Within RPA, on RPBE's structures, the (110) surface of Nb (Im-3m) is found to have an adsorption energy of CO in the RPA of -2.15 eV. FeMnZr (Amm2) was studied in DFT-PBEsol, where its largest atomic moment equals 1.28 μB, its magnetisation equals 0.00 T, its size of the spin polarisation at Fermi level equals 0.00 % and its lead of parallel spins over the best other order equals -7 meV per magnetic atom. LaYO2 (R-3m) was studied in DFT-r2SCAN, where its shear modulus equals 43 GPa and its Young's modulus equals 112 GPa. Within r²SCAN+rVV10, Zr2Sb (I4/mmm) is found to have a magnetic moment of 0.00 μB per atom. Cu8Mg16PdIn7Se32 (P1) was studied in r²SCAN+rVV10, where its formation energy equals -0.92 eV per atom. Within the study of doping limits (r²SCAN, against HSE06's band edges), Ca5Si2N6 (C2/c) is found to have a n-type doping limit below the conduction-band bottom of 0.07 eV and a p-type doping limit above the valence-band top of 0.26 eV. Within r²SCANh, SnBeAg2Te4 (I-42m) is found to have a magnetic moment of 0.00 μB per atom. Within r²SCANh, α-PbO2-type tin(IV) oxide (Pbcn) is found to have a theoretical band gap of 3.09 eV. Measurements on SnO2 (Pbcn) find a band gap of 3.74 eV (film, optical transmission).